DFT results

When 1T-SnSe2 (P-3m1, no. 164) (+3% isotropic strain within the (0001) plane) is calculated with HSE12s, the calculated energy band gap is 1.0 eV. In experiments on unstrained SnSe2 (P-3m1), the band gap is 1.02 eV.

We ran DFT-PBEsol on In6Al2N5As3 (Cm) and found that its calculated energy band gap is 0.0 eV.

When Al3PAs2 (I-4m2, no. 119) (under 1 GPa) is calculated with HSEsol, the calculated energy band gap is 2.0 eV.

When CoFe2Ge (C2/m, no. 12) is calculated with HSE12s, the calculated energy band gap is 0.0 eV.

When Ca2SrBaSb2O (I4mm, no. 107) (-3.6% (001) biaxial strain, out-of-plane dimension fixed) is calculated with PBEsol0, the calculated energy band gap is 1.6 eV.

When MoTa5 (P4/mmm, no. 123) is calculated with HSE12+SOC, the calculated energy band gap is 0.0 eV.

When CsWBr6 (R-3m) (+4.5% biaxial strain in the (0001) plane) is calculated with DFT (LDA), the calculated energy band gap is 0.0 eV.

When Ga2NP (Pmc21, no. 26) (fixed Al2NP cell) is calculated with M06-HF, the calculated energy band gap is 6.3 eV.

We ran DFT-HSE06 on Al2Ga2BAs5 (R3m, no. 160) (+1.5% (10-10) biaxial strain, out-of-plane dimension fixed) and found that its calculated energy band gap is 0.7 eV.

We ran HSE12s on SrRh2SiAs (I4mm) and found that its calculated energy band gap is 0.0 eV.

We ran DFT-HSE06 on Zn7Se2S4Te (Cm, no. 8) and found that its calculated energy band gap is 2.0 eV.

We ran DFT-HSE06 on LiC (Immm, no. 71) and found that its calculated energy band gap is 4.8 eV.

When SnCd3S2Te2 (P3m1, no. 156) (under 6 GPa) is calculated with r2SCAN0, the calculated energy band gap is 1.6 eV.

We ran TASK on AlAgSe2 (R-3m, no. 166) and found that its calculated energy band gap is 2.2 eV. In experiments on AlAgSe2 (I-42d), the band gap is 2.55 eV.

We ran rMS-RPBEl on SiO2 (Ibam, no. 72) and found that its calculated energy band gap is 6.3 eV. In experiments on SiO2 (phase not stated), the band gap is 9.0 eV (300 K).

When TiAuSi2 (P4/mmm) is calculated with DFT-PBEsol, the calculated energy band gap is 0.0 eV.

When Bi2YLa (R-3m, no. 166) is calculated with DFT-HSE06, the calculated energy band gap is 0.0 eV.

We ran optB88-vdW on WZrN (Imma, no. 74) and found that its calculated energy band gap is 0.0 eV.

We ran mBJ on PtK2S2 (Immm, no. 71) and found that its calculated energy band gap is 1.9 eV.

We ran DFT-r2SCAN on In5PSb4 (R3m) (-1.5% biaxial strain in the (0001) plane) and found that its calculated energy band gap is 0.0 eV.

We ran HISS on CoPdO2 delafossite (uniaxial strain ε = +1.5% along [1-100]) and found that its calculated energy band gap is 0.0 eV. Experiment gives unstrained CoPdO2 (R-3m) a band gap of 0 eV (a metal, no gap).

We ran r2SCAN+rVV10 on InGe2SbSe5 (P3m1, no. 156) and found that its calculated energy band gap is 0.0 eV.

We ran DD-r2SCANH+SOC on Ba3SrAu2O4Br2 (Cm) and found that its calculated energy band gap is 4.5 eV.

When Ni2Te (Cmcm, no. 63) is calculated with HSEsol, the calculated energy band gap is 0.0 eV.